Computed values

Zr5Te4 (I4/m), -0.8% biaxial strain in the (001) plane; DFT (PBEsol); atomic volume 24 Å^3/atom [experimental value: unstrained Zr5Te4 (I4/m): volume = 24.74 Å³/atom (293 K, diffraction)]